Simulation summary

| crystal | symmetry | case | expt. | method | result |
|---|---|---|---|---|---|
| Bi2Se3 | C2/m, No. 12 | under 3 GPa pressure | Bi2Se3 (R-3m) at ambient pressure: volume 28.38 Å³/atom (diffraction) | SevenNet-0+D3(BJ) (machine-learned potential) | volume 25 Å³ per atom |
| ZrCoSi3 | Cmmm, No. 65 | - | - | r2SCAN+rVV10 | computed band gap 0.0 eV |
| Ca3MgGe6 | Pm | - | - | DFT (PBEsol) | volume 26 Å³ per atom |
| Cd3HgS2Te2 | R3m, No. 160 | - | - | DFT (r2SCAN) | volume 30 Å³ per atom |